| crystal | symmetry | case | method | remark | result | lab value |
|---|---|---|---|---|---|---|
| ZnPdAu6 | I4/mmm | - | r²SCAN | doubtful | density of states N(E) averaged over approximately EF ± 0.2 eV 0.298 states/eV per atom | - |
| Al2AuAgS4 | I-4 | - | r²SCAN | doubtful: the cell and its end members may not have kept one structure | formation energy referenced to the I-42d phases of AgAlS2 and AuAlS2 -0.574 meV per atom | - |
| SrBaRbO6Cl | R3m | - | evGW0@r²SCAN | - | theoretical band gap Eg 3.7 eV | - |
| Ta3W5 | Pmm2 | - | N12 | - | V/N 17 Å3/atom | - |
| H | Pa-3 | at 3 GPa | rVV10 | without LO-TO splitting | highest-frequency Γ mode without LO–TO splitting 4368 cm^-1 | H2 (P63/mmc) at ambient pressure: highest zone-centre phonon = 4150 cm⁻¹ (coherent Raman spectroscopy of the Q1(0) vibron) |
| SnAuPdAg3 | P1 | - | r²SCAN | - | mass density 11.72 g/cm³; mean nearest-neighbour distance 2.867 Å; a-axis lattice constant 4.991 Å; lattice constant b 5.029 Å; c-axis lattice parameter 5.579 Å; average bond length from Ag to its 12 closest atoms 2.921 Å | - |
| NiIrW2 | Pmm2 | - | HISS | - | V/N 14 Å3/atom | - |
| In3BiSe6 | Pm | - | r²SCAN+D3(BJ) | doubtful | CBM effective mass 0.23 mₑ | - |
| VMoC | Cmmm | - | PET-MAD-S 1.6 (machine-learned potential) | - | V/N 12 Å3/atom | - |
| Ni3Cu2Ge | Cmmm | - | HSE06 | without LO-TO splitting | highest-frequency Γ mode without LO–TO splitting 268 cm^-1 | - |
| InYSe3 | P21/m | - | SOGGA | doubtful: it includes the strain energy of another functional's geometry | E_form -1.1 eV atom⁻¹ | - |
| Br | Fmmm | at 2 GPa | LDA | - | lowest Γ-point phonon frequency excluding acoustic modes (imaginary reported as negative) -28.08 cm^-1 | - |